We ran DFT-PBEsol on LaErIr2 in P4/mmm and found that its enthalpy of formation is -0.6 eV per atom.

We ran DFT-r2SCAN on MnFe in Pmma and found that its enthalpy of formation is 0.1 eV per atom.

We ran DFT-r2SCAN on W3RuB2 in Fmm2 and found that its enthalpy of formation is -0.2 eV per atom.

We ran DFT-r2SCAN on Hf2ZrAlC2 in P63/mmc and found that its enthalpy of formation is -0.9 eV per atom.

When zirconium nitride in P63/mmc is calculated with DFT-r2SCAN, the enthalpy of formation is -2.0 eV per atom. Measurements on ZrN (Fm-3m) find a formation enthalpy of -372 kJ/mol (298 K).